DFT results

compound, space group, case, functional, B0 [GPa], expt.
beta-GaS, #194, -, "vdW-DF2, Reuss's bound, as under hydrostatic pressure", 24, bulk modulus = 37 GPa
Fe2As, #129, -, DFT-r2SCAN, 107, bulk modulus = 168.6 GPa (high-pressure synchrotron X-ray diffraction)
melilite-type Ca2MgSi2O7, -, -, optB88-vdW, 94, "bulk modulus = 93.5 GPa (powder, synchrotron X-ray diffraction)"
Na3Li(SO4)2·6H2O, R3c, -, PBE+D3, 34, -
δ-MoN, P63mc, -, DFT (LDA), 387, "bulk modulus = 360 GPa (polycrystal, ultrasonic velocities)"
monazite LaPO4, -, -, "HSE06, Reuss's bound, as under hydrostatic pressure", 108, bulk modulus = 99 GPa (monazite)
EuB6, #221, -, DFT-r2SCAN, 159, "bulk modulus = 157 GPa (single crystal, 298 K, X-ray compression)"
bunsenite (NiO), -, on the r2SCAN+U structure, RPA, 216, bulk modulus = 191 GPa